| Compound | Space group | System | Method | Remark | Result | lab value |
|---|---|---|---|---|---|---|
| W2MoO9 (tungsten molybdenum oxide) | Cmmm | -2.25% uniaxial strain along [010], other dimensions held | DFT (PBEsol) | - | elastic strain energy 9.587 meV atom⁻¹; σ_uniaxial (tensile > 0) -8.755 GPa | - |
| SrRh2 | Fd-3m | - | r2SCAN meta-GGA | - | D(E) averaged from about 0.2 eV below to about 0.2 eV above E_F 1.035 states/eV per atom | - |
| Li2TaNbO6 (lithium tantalum niobium oxide) | R3 | +2.4% biaxial strain in the (0001) plane | PBE0@PBE | - | calculated bandgap 6.69 eV | - |
| Co2FeMg intermetallic | P4/mmm | - | DFT (PBEsol) | - | heat of formation 0.07 eV/atom | - |
| MgCd2ZnSe4 (magnesium cadmium zinc selenide) | R3m | - | DFT (PBEsol) | - | volume per atom 26.2 Å³/atom | - |
| SnSiO4 | F-43m | - | SevenNet-l3i5+D3(BJ) (machine-learned potential) | - | volume per atom 22.6 Å³/atom | - |
| TiWO5 (titanium tungsten oxide) | Pmn21 | +0.75% biaxial strain in the (100) plane | PET-OMat-S (machine-learned potential) | - | elastic strain energy 1.368 meV atom⁻¹; average in-plane stress (tensile positive) 2.023 GPa | - |
| Ge5Sn | P3m1 | - | DFT-LDA | doubtful | D(E) averaged from about 0.2 eV below to about 0.2 eV above E_F 0.063 states/eV per atom | - |
| GeSi7 | P-43m | -2% uniaxial strain along [111] | Tersoff (force field) | - | lowest zone-centre optic mode frequency (negative when imaginary) 202.6 cm-1 | - |
| NaVO2 (sodium vanadium oxide) | C2/m | +0.5% biaxial strain in the (001) plane | DFT (PBEsol) | - | longest O–neighbour distance in the first coordination sphere 2.053 Å; ε_⊥ (normal to the (001) plane) -0.294 % | - |
| HfV3O8 | Pmmm | - | SevenNet-l3i5 (machine-learned potential) | - | B_0 237 GPa | - |
| stannite silver zinc tin sulfide | - | +1.5% biaxial strain in the (110) plane, other dimensions held | PET-MAD-S 1.6 (machine-learned potential) | - | elastic strain energy 4.270 meV atom⁻¹; average in-plane stress (tensile positive) 1.928 GPa | - |
| Ti3PtSi4 (titanium platinum silicide) | Pm | -1% biaxial strain in the (001) plane | PET-OMAD-S (machine-learned potential) | - | elastic strain energy 1.840 meV atom⁻¹; average in-plane stress (tensile positive) -2.008 GPa | - |
| ordered Sc0.8Al0.2N | I4/mmm | +2% uniaxial strain along [100], other dimensions held | DFT (PBE) | - | elastic strain energy 5.213 meV atom⁻¹; σ_uniaxial (tensile > 0) 7.834 GPa | - |
| vacancy-ordered double perovskite rubidium hexachlorotellurate | - | - | HSE06 hybrid DFT | - | calculated bandgap 3.48 eV | optical gap 2.38 eV (300 K, diffuse reflectance) |
| Al2ScInN4 (aluminum scandium indium nitride) | P2/m | +1.6% uniaxial strain along [001] | GW (G0W0 from PBEsol) | - | calculated bandgap 2.91 eV | - |
| Fe2Co2Pd intermetallic | R3m | - | DFT (PBEsol) | - | volume per atom 11.8 Å³/atom | - |
| Ba4Se3O | Pm-3m | - | DFT (PBE) | - | elastic stiffness c44 17.83 GPa; Poisson's ratio (Hill) 0.252; isotropic aggregate V_P 3.777 km s⁻¹; S-wave velocity of the polycrystalline material 2.176 km s⁻¹; Debye temperature from elastic constants 222.2 K | - |
| B2AlAs3 | P3m1 | - | DFT-LDA | - | heat of formation 0.03 eV/atom | - |
| YAlAs2 (yttrium aluminum arsenide) | P4/mmm | - | r2SCAN+rVV10 | - | volume per atom 22.1 Å³/atom | - |
| ZnTe | F-43m | +1.6% biaxial strain in the (001) plane | PBE0@PBE | - | calculated bandgap 2.74 eV | unstrained ZnTe (F-43m): band gap 2.26 eV (bulk) |
| Al6AsSb5 | Cm | - | PET-MAD-S 1.6 (machine-learned potential) | - | lowest zone-centre optic mode frequency (negative when imaginary) 48.72 cm-1 | - |
| Mg3ZnSe4 | P3m1 | - | WC | - | calculated bandgap 2.00 eV | - |
| MgS (magnesium sulfide) | P63mc | -0.75% biaxial strain in the (11-20) plane | HSE06 hybrid DFT | - | calculated bandgap 4.56 eV | - |